{"formula": "ordered HgSe0.5Te0.5", "sg": "#156", "case": "ε_[1-100] = +2.25%, uniaxial", "xc": "BEEF-vdW", "volume per atom [A^3/atom]": 35.4}
{"formula": "Bi2CaS3O", "sg": "#8", "xc": "LDA", "volume per atom [A^3/atom]": 23.8}
{"formula": "copper silver sulfide", "sg": "#194", "xc": "HSE03", "volume per atom [A^3/atom]": 16.8, "experiment": "AgCuS (Pmc21): volume 17.58 Å³/atom (13 K, diffraction)"}
{"formula": "RuC2 (ruthenium carbide)", "sg": "#71", "xc": "TM", "volume per atom [A^3/atom]": 9.1}
{"formula": "intermetallic FeRh3Al2", "sg": "#123", "xc": "PBEsol", "volume per atom [A^3/atom]": 13.1}
{"formula": "intermetallic RuCuAl", "sg": "#69", "xc": "HSE06", "volume per atom [A^3/atom]": 13.4}
{"formula": "Mg2In2Se5 (magnesium indium selenide)", "sg": "#164", "xc": "rev-vdW-DF2", "volume per atom [A^3/atom]": 26.0}
{"formula": "ordered Sr0.5Ca0.5S", "sg": "#166", "xc": "PET-OMat-S (machine-learned potential)", "volume per atom [A^3/atom]": 25.6}
{"formula": "ordered AlP0.4As0.6", "sg": "#8", "xc": "PBEsol", "volume per atom [A^3/atom]": 21.8}
{"formula": "KMg4Sb3", "sg": "R-3m", "case": "+3% biaxial strain in the (0001) plane", "xc": "HSE06", "volume per atom [A^3/atom]": 31.9}
{"formula": "HfNi2Si3 (hafnium nickel silicide)", "sg": "#115", "xc": "PBEsol", "volume per atom [A^3/atom]": 14.6}
{"formula": "Nb6InSn", "sg": "Pm-3", "case": "-1% uniaxial strain along [001]", "xc": "PET-MAD-S 1.6 (machine-learned potential)", "volume per atom [A^3/atom]": 18.7}
{"formula": "WTe3Se8", "sg": "#166", "xc": "rev-vdW-DF2", "volume per atom [A^3/atom]": 28.0}
{"formula": "full-Heusler Ru2VSi", "case": "external pressure of 5 GPa", "xc": "HSE06", "remark": "not the ground state", "volume per atom [A^3/atom]": 12.5}
{"formula": "intermetallic Y2ZnAl3", "sg": "#194", "xc": "vdW-DF3-opt2", "volume per atom [A^3/atom]": 19.6}
{"formula": "lanthanum chromate(V)", "sg": "#88", "xc": "MACE-MPA-0 (machine-learned potential)", "volume per atom [A^3/atom]": 13.8}